Computed values

pyrochlore Ti₂Y₂O₇ / LAK / formation energy per atom: -3.7 eV per atom; vs observed: formation enthalpy = -3870 kJ/mol (powder, 298.15 K, oxide melt solution calorimetry)
KH₃Se₂O₆ (Pbcn) / HSEsol / a: 16.011 angstrom / unit-cell edge length b: 6.250 angstrom / cell length c: 6.303 angstrom
TlTaS3 (Pnma) / DFT (r2SCAN) / volume per atom: 24 A^3/atom; vs observed: volume = 22.97 Å³/atom (diffraction)
cubic ZrBaO₃ (Pm3̄m), at the r2SCAN+D4 geometry / DFT (r2SCAN) / high-frequency dielectric constant ε∞: 4.48; vs observed: electronic permittivity = 4
lanthanum cobalt germanide LaCoGe₃ (I4mm) / HSEsol / spin magnetic moment of Co: 0.00 μB
cesium lutetium sulfide CsLu₇S₁₁ (Cmce) / BEEF-vdW / volume per atom: 26 A^3/atom; vs observed: volume = 25.13 Å³/atom (293 K, diffraction)
palladium silicide Pd₃Si (Pnma) / HSEsol / volume per atom: 14 A^3/atom
CuLa₃GeSe₇ (P6₃) / DFT-PBE / a: 10.805 angstrom / cell length c: 6.211 angstrom; vs observed: a = 10.725, c = 6.133 Å (diffraction)